Calculated properties

Compound	Symmetry	Case	Functional	Remark	Result	measured
SrZnF4	I41/a	+1.5% biaxial strain in the (100) plane, other dimensions held	SCAN	-	calculated direct band gap 5.696 eV	-
PbMg4S3Se2	I4mm	on the lattice of PbCd4S3Se2	r2SCAN-L	-	calculated direct band gap 1.576 eV	-
GaIn7Te3Se5	P3m1	(0001) biaxial strain, ε_∥ = +3%, ε_⊥ = 0	HSE06+D3	-	calculated direct band gap 0.392 eV; E_strained − E_unstrained 13.30 meV per atom; average of the two in-plane principal stresses (tension taken as positive) 2.118 GPa	-
Zn2CdSeTe2	P3m1	+1.5% [11-20] uniaxial strain	WC	doubtful: the gap is so narrow that the bands may be crossed or inverted	calculated direct band gap 0.057 eV	-
AlGa4InP6	Pmm2	+1% [001] uniaxial strain	HSE06	-	calculated direct band gap 2.293 eV; m_h* (harmonic average over directions) 0.260 m_e; E_strained − E_unstrained 0.618 meV per atom; σ_uniaxial (tensile > 0) 0.965 GPa	-
IrSiP	Pmn21	(010)-plane biaxial strain: +0.75%	HSEsol	-	calculated direct band gap 1.222 eV	-
C2H12F6N6Ti	C2/m	at 8 GPa	sX-LDA	-	calculated direct band gap 3.819 eV	-
Be7HgS6Se2	P3m1	-	r2SCAN	-	calculated direct band gap 1.455 eV	-
HgCd3S4	R3m	(11-20) biaxial strain, ε_∥ = +3%, ε_⊥ = 0	HSE06	-	calculated direct band gap 1.275 eV; median ħω of optical transitions 5.978 eV	-
C8H8O2Te2	P-1	(001)-plane biaxial strain: -0.5%	r2SCAN+D3(BJ)	-	calculated direct band gap 0.573 eV	-
cubic inverse perovskite Ca3GeO	-	-	B3LYP	-	calculated direct band gap 1.014 eV; median ħω of optical transitions 3.550 eV	Ca3GeO (Imma): optical gap = 0.8 eV (from a Tauc plot for a direct gap, at room temperature, by diffuse reflectance, on a pressed powder)
ilmenite-type VCuO3	R-3	+4.5% [0001] uniaxial strain	HSE06	-	calculated direct band gap 1.564 eV	-